DFT results

Compound	Symmetry	Method	Volume per atom [A^3/atom]	observed
B20 iron germanide	P2₁3, #198	PBEsol	12.1	volume = 12.89 Å³/atom (diffraction)